DFT results

## Co2NiSi6 (space group P-3m1), (10-10) surface, 13.0 Å film
LDA results
average DOS within approximately ±0.2 eV of the Fermi level: 0.372 states/eV per atom

## CoNiAl2(110) surface (space group P4/mmm, no. 123), slab thickness = 7.9 Å
MEAM (force field) results
surface energy σ: 1.5 J/m²

## delta-HfN(001) surface, slab thickness = 13.6 Å
GGA-PBEsol results
remark: doubtful: it includes the strain energy of another functional's geometry
surface energy σ: 1.8 J/m²

## GeSiN2O(001) surface (space group P2_1, no. 4), slab thickness = 4.8 Å
GGA-PBEsol results
ionization potential (IP): 6.6 eV

## Cu3HgC (space group R-3m, no. 166), In_Hg center, sublattice concentration 1/7
GGA-PBE results
lattice parameter along the a axis: 5.672 Å
unit cell dimension c: 6.963 Å
mean dopant–neighbour distance over the 12 closest atoms: 2.847 Å
change in cell volume per atom: 0.390 %

## C49-TiSi2(001) surface, slab thickness = 5.3 Å
revPBE results
remark: doubtful: it includes the strain energy of another functional's geometry
surface energy σ: 1.6 J/m²

## MgY2Ge2 (space group P4/mbm, no. 127)
r2SCAN+rVV10 results
theoretical band gap Eg: 0.0 eV

## Ge2STe(010) surface (space group Cm, no. 8), slab thickness = 6.0 Å
HSE06@PBE results
electron affinity: 4.0 eV

## Cd2Hg3ZnTe6(010) surface (space group Cm, no. 8), slab thickness = 20.2 Å
WC results
electron affinity: 4.1 eV

## SnCuO2 (space group P4/nmm), (100) surface, 5.7 Å film
GGA-PBEsol results
average nearest-neighbor distance: 2.024 Å
film thickness measured between the outermost atomic centers: 3.953 Å
smallest interatomic separation: 1.884 Å

## Hf3Ti2CN4 (space group R3m, no. 160)
MACE-MPA-0 (machine-learned potential) results
bulk modulus B0: 269 GPa

## Nb2AsP(010) surface (space group Imm2, no. 44), slab thickness = 3.4 Å
GGA-PBE results
electron affinity: 4.8 eV

## HgTe (space group F-43m), (110) surface, 14.1 Å film
HSE results
electron affinity: 4.6 eV
expt.: HgTe (F-43m): electron affinity 5.5 eV

## Mg6AuAg (space group P4/mmm, no. 123), neutral Mg_Au center, cell size N_atoms = 32
GGA-PBEsol results
mean radial displacement of the defect's first coordination shell (positive outward): 0.087 Å
max. displacement of host atoms: 0.102 Å

## VCoAg (space group Imm2), (100) surface, 5.9 Å film
GGA-PBE results
remark: doubtful
average nearest-neighbor distance: 2.343 Å
film thickness measured between the outermost atomic centers: 5.094 Å
smallest interatomic separation: 2.221 Å

## hexagonal CdTe(10-10) surface, slab thickness = 7.9 Å
RPBE+D3 results
ionization potential (IP): 5.2 eV
expt.: CdTe (F-43m): ionisation energy 5.8 eV

## Cs2AgSbCl6 double perovskite
LDA results
V/N: 28 Å3/atom
expt.: volume 30.32 Å³/atom (213 K, diffraction)

## WTaS3Se (space group P3m1, no. 156), neutral Ta_i center, cell size N_atoms = 24
r2SCAN+D3(BJ) results
max. displacement of host atoms: 3.057 Å

## SnMgO2(010) surface (space group P2_1/m, no. 11), slab thickness = 3.5 Å
HSE06@PBE results
ionization potential (IP): 5.5 eV

## HfTaS2TeSe, isolated sheet
PET-OMat-S (machine-learned potential) results
E_mix (reference: HfTaS2Se2 and HfTaS2Te2 sheets of the same type): 1.952 meV/atom

## PbCdSeTe(11-20) surface (space group R3m, no. 160), slab thickness = 4.4 Å
GGA-PBE results
average nearest-neighbor distance: 2.705 Å
film thickness measured between the outermost atomic centers: 2.780 Å
smallest interatomic separation: 2.600 Å

## In2SnSiO7 (space group Cm), (010) surface, 13.3 Å film
GGA-PBE results
ionization potential (IP): 6.8 eV

## AuGa(100) surface (space group Pnma, no. 62), slab thickness = 12.4 Å
LDA results
average DOS within approximately ±0.2 eV of the Fermi level: 0.315 states/eV per atom

## NiAs-type CrSb (space group P6_3/mmc, no. 194)
GGA-PBEsol results
net magnetization: 1.4 μB/atom